Computed values

Within PET-OMAD-S (machine-learned potential), Ta3MoAsP3 (space group Amm2) is found to have a volume of 15.5 Å³ per atom.

La3CuO6 (space group P2/m, monoclinic) was studied in AM05, where its volume equals 14.7 Å³ per atom.

Within r2SCAN meta-GGA, Au2HPS4 (space group P1, triclinic) is found to have a volume of 24.0 Å³ per atom.

Within r2SCAN meta-GGA, Sc2GeTe (space group R-3m, rhombohedral) is found to have a volume of 23.4 Å³ per atom.

Measurements on unstrained IrO2 (P42/mnm) find a volume of 10.68 Å³/atom (diffraction). IrO2 (space group P42/mnm) (+2% uniaxial strain along [100]) was studied in mBEEF, where its volume equals 10.6 Å³ per atom.

Within EAM (force field), Au3Ag (space group Pmm2, orthorhombic) (pressurized to 1.5 GPa) is found to have a volume of 16.7 Å³ per atom.

Within HISS, ordered AlAs0.4Sb0.6 (space group R3m, rhombohedral) is found to have a volume of 26.4 Å³ per atom.

ordered Ba0.5Sr0.5Te (space group R-3m, rhombohedral) (uniaxially strained by +1.5% along [11-20]) was studied in SG4, where its volume equals 39.1 Å³ per atom.